crystal & space group & system & functional & result & expt. \\
\hline
cubic Cr$_{4}$SnS$_{8}$ & No. 216 & collinear uudd ordering & HSE06 hybrid DFT & magnetic moment 0.00 μB/atom & - \\
In2Al2STe3 & P3m1 & +2% biaxial strain in the (0001) plane, other dimensions held & rev-vdW-DF2 & strain-induced change in total energy 5.954 meV/atom; mean in-plane stress σ$_{∥}$ (positive = tensile) 1.479 GPa & - \\
Mn3Al3SiGe2 & Fmm2 & - & HSE06 hybrid DFT & volume per atom 12.3 Å^3/atom & - \\
hexagonal Hf$_{4}$AlC$_{3}$ & No. 194 & - & PET-OMAD-S (machine-learned potential) & K$_{0}$ 160 GPa & - \\
rhombohedral Zr$_{4}$VC$_{3}$N$_{2}$ & No. 166 & - & GGA-PBEsol & volume per atom 11.6 Å^3/atom & - \\
trigonal Sc$_{2}$GaF$_{9}$ & No. 164 & -1.2% [0001] uniaxial strain & HSE06 hybrid DFT & mean transverse normal strain 0.479 % & - \\
tetragonal WCo$_{2}$Al$_{3}$ & No. 123 & - & DFT-LDA & electronic density of states near the Fermi level (within about 0.2 eV) 0.536 states/eV per atom & - \\
orthorhombic Ni$_{5}$PdSi$_{3}$ & No. 38 & - & r2SCAN meta-GGA & formation energy per atom -0.50 eV atom⁻¹ & - \\
rhombohedral TiNb$_{2}$AlC$_{3}$ & No. 160 & - & DFT-LDA & electronic density of states near the Fermi level (within about 0.2 eV) 0.616 states/eV per atom & - \\
Pd10InHgSe2 & I4/mmm & +1% biaxial strain in the (001) plane & PET-MAD-S 1.6 (machine-learned potential) & strain-induced change in total energy 1.268 meV/atom; mean in-plane stress σ$_{∥}$ (positive = tensile) 1.227 GPa & - \\
triclinic C$_{20}$H$_{20}$F$_{6}$O$_{4}$PS$_{12}$ & No. 2 & - & r2SCAN+D3(BJ) & electronic density of states near the Fermi level (within about 0.4 eV) 0.068 states/eV per atom & - \\
hexagonal titanium monosulphide (TiS) & No. 187 & - & GFN1-xTB (tight binding) & volume per atom 15.7 Å^3/atom & TiS (R-3m): volume 14.86 Å³/atom (diffraction) \\